Ni₃Cu₃Al₂ [P4̄m2, tetragonal], (110) in-plane biaxial strain of -1%
functional: GGA-PBEsol
lattice parameter a: 3.651 Å
c-axis lattice parameter: 6.750 Å
volumetric mass density: 7.767 g/cc
mean NN distance: 2.469 Å
min. Ni–1NN distance: 2.453 Å
d_max from Ni to its first coordination shell: 2.605 Å

Li₂PbGeS₄ [I4̄, tetragonal]
functional: PBE+D3
CBM effective mass: 0.93 m₀

TaNb2AsO10 [Pm], -3% uniaxial strain along [010], other dimensions held
functional: GGA-PBEsol
m_h* (harmonic average over directions): 1.769 m₀
energy relative to the unstrained structure: 11.92 meV atom⁻¹
uniaxial stress (+ tensile, − compressive): -9.391 GPa

MnFe₂CoGe₂ [P3m1, trigonal]
functional: MACE-MPA-0 (machine-learned potential)
C44: 59.45 GPa

NiBr₂ [R3̄m, rhombohedral], (0001) in-plane biaxial strain of +2.4%
functional: vdW-DF-C09
remark: doubtful: differences from other cells or methods may come from unequal k-meshes, smearings or other settings; without LO-TO splitting
highest Γ-point phonon frequency: 196 cm^-1

Sb₂Te₃ [R3̄m, rhombohedral], (0001) in-plane biaxial strain of -0.5%
functional: r²SCAN+rVV10
calculated direct band gap: 0.333 eV

InGa₄As₂Sb₃ [I4̄m2, tetragonal], (001) in-plane biaxial strain of +1.6%
functional: PET-OMAD-S+D3(BJ) (machine-learned potential)
energy relative to the unstrained structure: 2.897 meV atom⁻¹
mean in-plane stress σ_∥ (positive = tensile): 1.094 GPa

NbMo [Cmmm, orthorhombic], P = 8 GPa
functional: LDA
cell volume per atom: 15 Å^3/atom

Te-I, (0001) in-plane biaxial strain of -1.6%
functional: r²SCAN+D3(BJ)
remark: without LO-TO splitting
highest Γ-point phonon frequency: 136 cm^-1
experiment: unstrained Te (trigonal, P3121): highest zone-centre phonon = 140 cm⁻¹ (300 K, Raman scattering)

In4PAs2Sb [Cm], -2.25% biaxial strain in the (001) plane
functional: revPBE+D3(BJ)
cell volume per atom: 28 Å^3/atom

Nb₃Ru₂Al₃ [Pmm2, orthorhombic]
functional: PET-OMat-S (machine-learned potential)
cell volume per atom: 16 Å^3/atom

TiSiS2 [Pmm2], +1.5% uniaxial strain along [100]
functional: PBE+D3(BJ)
lattice parameter a: 3.310 Å
lattice parameter b: 3.306 Å
c-axis lattice parameter: 6.042 Å
volumetric mass density: 3.518 g/cc
mean NN distance: 2.449 Å
min. Ti–1NN distance: 2.500 Å

SnGeSe₂ [Pmc2₁, orthorhombic], -4.5% axial strain in the [100] direction
functional: LDA
remark: doubtful: the gap is so narrow that the bands may be crossed or inverted
calculated direct band gap: 0.557 eV

W₂Se₃S [Cm, monoclinic], (100) in-plane biaxial strain of -1.5%
functional: r²SCAN+rVV10
m_h* (harmonic average over directions): 0.902 m₀
energy relative to the unstrained structure: 7.456 meV atom⁻¹
mean in-plane stress σ_∥ (positive = tensile): -4.002 GPa

LuNi₂ Laves phase [Fd3̄m, cubic], +0.8% axial strain in the [001] direction
functional: GGA-PBE
cell volume per atom: 15 Å^3/atom
experiment: unstrained LuNi2 (Fd-3m): volume = 14.69 Å³/atom (diffraction)

NbWO₄ [I4̄m2, tetragonal]
functional: GGA-PBE
density of states within about 0.2 eV of the Fermi energy: 0.248 states/eV per atom

ScAlO₃ [R3c, rhombohedral]
functional: HSE
calculated bandgap: 6.7 eV

HfSnGe₂O₈ [P2/m, monoclinic]
functional: revTPSS
remark: doubtful: it includes the strain energy of another functional's geometry
formation energy: -2.1 eV/atom

LiZnSb [P4/nmm, tetragonal]
functional: rSCAN
remark: doubtful
density of states within about 0.2 eV of the Fermi energy: 0.046 states/eV per atom

Cd₄SiS₆ [Cc, monoclinic]
functional: PET-OMat-S+D3(BJ) (machine-learned potential)
cell volume per atom: 23 Å^3/atom
experiment: volume = 22.78 Å³/atom (diffraction)

TiWO₅ [I4mm, tetragonal]
functional: GGA-PBE
calculated bandgap: 0.7 eV

TiO₂ [P6₂22, hexagonal]
functional: GGA-PBE
C33: 104.1 GPa
C44: 9.86 GPa
isotropic Poisson ratio (VRH): 0.413
longitudinal acoustic velocity (polycrystalline average): 6.610 km/s
polycrystalline transverse sound velocity: 2.547 km/s
θ_D from the mean sound velocity: 315.9 K
experiment: TiO2 (rutile, P42/mnm): Poisson's ratio = 0.28, longitudinal speed of sound = 9.26 km/s (polycrystal, Hill average from single-crystal data), transverse speed of sound = 5.4 km/s (single crystal), Debye temperature = 726 K (derived from elastic constants)

rock salt LiCl, (110) in-plane biaxial strain of +2%
functional: GGA-PBEsol
energy relative to the unstrained structure: 2.622 meV atom⁻¹
mean in-plane stress σ_∥ (positive = tensile): 1.423 GPa

SnHgZnO3 [Cm], at 8 GPa
functional: revTPSS
density of states within about 0.2 eV of the Fermi energy: 0.046 states/eV per atom